Calculated properties

crystal  symmetry  case  observed  theory  remark  result
MgBe3S3Se  Pmm2  -  -  WC  -  electron effective mass m* 0.22 m_e
In2 S8 Zn5  I-4m2  -  -  DFT (r2SCAN)  -  heat of formation -0.89 eV atom⁻¹
Ba1 Er2 Mn1 O5  Immm  -  -  DFT (r2SCAN)  -  magnetic moment per atom 1.14 Bohr magnetons per atom
Fe2 Ir4 Pt3  C2/m  -  -  PET-OMat-S (machine-learned potential)  not the ground state  bulk modulus 214 GPa
Ga1 In1 S3  Cmc21  -  Ga1 In1 S3 (P61): band gap = 2.73 eV (imaging spectroscopic ellipsometry)  DD-RSH-CAM  -  computed min. direct gap 3.347 eV
MnMoRh2  P4/mmm  -  -  DFT-PBEsol  not the ground state  crystallographic density D_x 10.84 g/cm³; average nearest-neighbor distance ⟨d_NN⟩ 2.649 Å; lattice parameter a 2.731 Å; unit cell dimension c 21.98 Å; mean distance d_avg of the 12 nearest atoms from the Mo site 2.723 Å
Cu1 Hf5 Mn4  P4/mmm  under uniaxial strain of -2.4% in the [110] direction  -  hybrid DFT (HSE06)  -  computed energy gap 0.00 eV
Ti5WCo4  P4/mmm  at 10 GPa  -  r2SCAN-L  -  density of states N(E) averaged over approximately E_F ± 0.2 eV 1.002 states/eV per atom
Co5 Ir1  P4/mmm  -  -  DFT-PBEsol  -  magnetic moment per atom 1.26 Bohr magnetons per atom
Ag2ZnGa2S5  Cm  -1.5% biaxial strain in the (001) plane, other dimensions held  -  DFT-PBEsol  -  harmonic average of the effective mass of holes over crystal directions 0.710 m_e; strain energy 5.004 meV per atom; average in-plane stress (tensile positive) -2.498 GPa
UFeSe3  Cmcm  -  -  DFT-PBEsol  -  lattice parameter a 3.813 Å; b 10.61 Å; unit cell dimension c 9.030 Å; crystallographic density D_x 9.652 g/cm³; average nearest-neighbor distance ⟨d_NN⟩ 2.501 Å
Ag8CuSn3  P3m1  at 2 GPa  -  r2SCAN+D3(BJ)  doubtful  density of states N(E) averaged over approximately E_F ± 0.4 eV 0.336 states/eV per atom